| crystal | symmetry | observed | method | result |
|---|---|---|---|---|
| rhombohedral BaTiO$_3$ | - | BaTiO3 (phase not stated): density = 6.02 g/cm³ (with 0.45 wt% Fe2O3); BaTiO3 (tetragonal, P4mm): smallest direct gap = 3.05 eV (single crystal, 298 K, from k^2 extrapolation, optical absorption edge) | r2SCANh | calculated direct band gap 4.12 eV; density ρ 5.99 g/cm³; energy above the lowest-energy combination of other phases -40 meV per atom |
| KAgFe2Te4 | P2 | - | HSE | calculated direct band gap 1.08 eV |
| Ga(IO$_3$)$_3$ | P6$_3$ | optical gap = 3.94 eV (at an unstated temperature, by optical measurement) | HSE | calculated direct band gap 4.68 eV; calculated band gap including spin-orbit coupling 4.58 eV |
| Sr$_2$Mg$_2$Mn$_2$Ge$_3$ | I4mm | - | r²SCAN | calculated direct band gap 0.19 eV |
| Ir$_2$AsPS$_2$ | P2$_1$ | - | HSE | calculated direct band gap 3.12 eV |
| AcN | Pnma | - | HSE | calculated direct band gap 0.83 eV |
| C$_8$H$_6$O$_4$S$_2$ | P$\bar{1}$ | - | r2SCAN+D4 | calculated direct band gap 1.70 eV |
| Mn(OH)Br | P3m1 | - | r2SCAN+rVV10 | calculated direct band gap 2.73 eV |
| Ba2Cu2Cd2S5 | C2/m | band gap = 2.21 eV (UV-vis diffuse reflectance) | HSE | calculated direct band gap 2.19 eV |
| K$_3$Au$_3$Bi$_2$ | C2/m | - | HSE | calculated direct band gap 1.27 eV |
| MgTi$_2$N$_2$Cl$_4$ | C2/m | - | r2SCAN+rVV10 | calculated direct band gap 2.49 eV |
| CsKH2 | P63/mmc | - | HSE | calculated direct band gap 3.50 eV |